Computed values

Crystal; Space group; System; Method; Remark; Result; experiment
SnInLi2; Fm-3m; -; LDA; doubtful; mean carrier speed at the Fermi energy 11.14 10⁵ m/s; -
InAl5N6; P31m; -3% biaxial strain parallel to (0001); GGA-PBE; -; frequency of the lowest Γ-point optical mode (negative values denote imaginary frequencies) 164.1 cm^-1; -
Zn4SSeTe2; P3m1; -; HSE06@PBE; -; calculated energy gap 1.29 eV; -
Cd3Zn2S4Se; R3m; -; revPBE+D3(BJ); -; frequency of the lowest Γ-point optical mode (negative values denote imaginary frequencies) 23.29 cm^-1; -
Cu2Nd2Mg; P4/mbm; -1.6% biaxial strain parallel to (001); GGA-PBEsol; -; "a 7.441 Å; c-axis lattice parameter 3.971 Å; calculated density 6.645 g/cm3; nearest-neighbor distance averaged over all atoms 2.788 Å; smallest first-neighbour distance of neodymium 2.941 Å; d_max from Nd to its first coordination shell 2.978 Å"; unstrained Cu2Nd2Mg (P4/mbm): a = 7.783, c = 3.84 Å (X-ray diffraction)
LuOI; P4/nmm; -2% biaxial strain in the (001) plane; PBE+D3(BJ); -; calculated energy gap 3.16 eV; -
β-Si3N4; P63/m; started as P63; PET-MAD-S 1.6 (machine-learned potential); -; V/N 10.4 Å³ per atom; volume 10.39 Å³/atom (200 K, diffraction)
L12 Pt3Sc; Pm-3m; -; optB88-vdW; -; V/N 16.1 Å³ per atom; volume 15.50 Å³/atom (diffraction)
ordered Hg0.5Zn0.5S; R3m; +3% biaxial strain parallel to (0001); GGA-PBE; -; perpendicular strain ε⊥ along the (0001) normal -2.060 %; -
ordered Ga0.875Al0.125Bi; P-4m2; -; GGA-PBE; doubtful; density of states within about 0.4 eV of the Fermi energy 0.109 states/eV per atom; -
GeSi5; Imm2; -; PET-OMAD-S (machine-learned potential); -; E_f 0.00 eV/atom; -
ordered Si0.5Ge0.5; P3m1; +0.5% [1-100] uniaxial strain; GFN1-xTB (tight binding); -; V/N 23.2 Å³ per atom; -
TiVCN; P4/mmm; uniaxially strained by +2% along [001], zero transverse strain; PET-OMAD-S (machine-learned potential); -; "strain energy per atom 6.561 meV/atom; uniaxial stress σ (positive in tension) 11.02 GPa"; -
1T-NbSe2; -; -1.5% biaxial (0001) strain at constant perpendicular cell length; PBE+D3(BJ); -; "nearest-neighbor distance averaged over all atoms 2.586 Å; smallest first-neighbour distance of selenium 2.586 Å; d_max from Se to its first coordination shell 2.586 Å"; -
Ga2InAs2Sb; Imm2; -; GGA-PBEsol; -; E_f -0.18 eV/atom; -
GaTlCo4Fe2; R-3m; -; PET-OMat-S (machine-learned potential); -; V/N 12.8 Å³ per atom; -
Ga4AlN5; I-4m2; -0.75% biaxial strain in the (100) plane; SevenNet-l3i5 (machine-learned potential); -; "strain energy per atom 1.515 meV/atom; mean in-plane normal stress in the tension-positive convention -2.825 GPa"; -
Fe3Pt4Ni5; Amm2; -; GGA-PBEsol; -; d_max from Ni to its first coordination shell 2.765 Å; -
alpha-cristobalite-like CO2; -; -; rev-vdW-DF2; -; electron band mass 1.00 m_0; -
Ni2Cu3; C2/m; -4.5% biaxial strain in the (001) plane; r²SCAN; doubtful: the average over energy may be far from the value at the Fermi level itself, and can even change the other way; density of states within about 0.2 eV of the Fermi energy 0.701 states/eV per atom; -
W2LiNaO4; C2/m; +1.5% [010] uniaxial strain; PET-OMat-S (machine-learned potential); -; "strain energy per atom 0.637 meV/atom; uniaxial stress σ (positive in tension) 0.912 GPa"; -
Pb2Cs2Cl3IBr2; Pmm2; +2% biaxial strain parallel to (001); GGA-PBE; -; electron band mass 0.22 m_0; -
MgGeZnO3; P3m1; -; GGA-PBE; -; V/N 13.8 Å³ per atom; -
eta-InCu2; P63/mmc; -; GGA-PBE; -; density of states within about 0.2 eV of the Fermi energy 0.180 states/eV per atom; -